First-principles data

[SCAN+rVV10] IrNi2Si4 [R-3m]: calculated band gap = 0.0 eV
[hybrid DFT (HSE06)] Mg5Ag6Al [Immm], on the lattice of Mg5Ag6In: calculated band gap = 0.0 eV
[HSE06+D3] α-nitrogen [Pa-3], started as P213: calculated band gap = 9.6 eV [expt.: N2 (Pa-3): optical gap = 8.5 eV (film, 6 K, VUV absorption)]
[DD-RSH-CAM] 4H-tin disulfide [P6₃mc], at 6 GPa: calculated band gap = 1.7 eV [expt.: SnS2 (4-layer polytype, P63mc) at ambient pressure: band gap = 2.22 eV (optical absorption)]
[rSCAN] tetragonal BaAuZn₂Ga [I4mm]: calculated band gap = 0.0 eV
[GW (G₀W₀@r2SCAN)] monoclinic CaGe₄O₉ [C2], -0.5% biaxial strain in the (010) plane: calculated band gap = 5.8 eV
[HSE12s] tetragonal CoPt₅Si₃ [I-4m2]: calculated band gap = 0.0 eV
[DFT (r2SCAN)] hexagonal Y₃Co₂Zn₄ [P-6]: calculated band gap = 0.0 eV
[r2SCAN-L] trigonal Mg₃Pd₄Ga₂ [P-3m1]: calculated band gap = 0.0 eV
[BEEF-vdW] hemusite (Cu₆SnMoS₈): calculated band gap = 0.8 eV
[revPBE0] tetragonal SrNbNO₂ [P4mm]: calculated band gap = 4.3 eV [expt.: SrNbNO2 (perovskite, I4/mcm): band gap = 1.8 eV (powder, UV-vis diffuse reflectance spectroscopy)]
[N12] orthorhombic Ni₁₀SnSiSe₄ [Cmmm], -2.4% uniaxial strain along [001], other dimensions held: calculated band gap = 0.0 eV
[DFT (r2SCAN)] BaBi2S6 [P-31m]: calculated band gap = 0.4 eV
[r2SCAN+rVV10] orthorhombic tin monoxide [Pmn2₁], -1% biaxial strain in the (100) plane: calculated band gap = 1.6 eV [expt.: unstrained SnO (P4/nmm): band gap = 0.7 eV (indirect, optical absorption)]
[DFT-LDA] hexagonal In₂SnP [P6₃/mmc]: calculated band gap = 0.0 eV
[BEEF-vdW] monoclinic Mn₃Pd₇ [C2/m], spins alternating (010) planes: calculated band gap = 0.0 eV